First-principles data

Calculations on orthorhombic NbFeSi₂ [Pbam] with r2SCAN meta-GGA yield a volume of 13 Å³ per atom. With r2SCAN+rVV10, we obtain for orthorhombic Ge₃SeS₂ [Pnma] a volume of 22 Å³ per atom. With r2SCAN0, we obtain for monoclinic BaPd₇ClF₁₅ [Pm] a volume of 15 Å³ per atom. Calculations on SnNb2S6 [P-3m1] with r2SCAN+rVV10 yield a volume of 21 Å³ per atom. With r2SCAN meta-GGA, we obtain for hexagonal InAs₃O₉ [P6₃/m] a volume of 17 Å³ per atom. Experiment gives MoB (I41/amd) a volume of 10.23 Å³/atom (diffraction). With r2SCAN meta-GGA, we obtain for tetragonal MoB a volume of 10 Å³ per atom. Measurements on SrO2 (I4/mmm) find a volume of 13.76 Å³/atom (diffraction). Calculations on tetragonal SrO₂ [I4/mmm] with HSE06 hybrid DFT yield a volume of 14 Å³ per atom. With r2SCAN meta-GGA, we obtain for Hg3Au2Ir3Te6 [Cmcm] a volume of 25 Å³ per atom. Calculations on KCa4Hg2GaC16 [P-3m1] with r2SCAN+rVV10 yield a volume of 15 Å³ per atom. Calculations on orthorhombic CaLuCuS₃ [Pnma] with r2SCAN meta-GGA yield a volume of 20 Å³ per atom. With r2SCAN+rVV10, we obtain for La3RuSbSiO2Br [P4/nmm] a volume of 22 Å³ per atom. With r2SCAN meta-GGA, we obtain for Mg5Ta4O15 [P3] a volume of 11 Å³ per atom.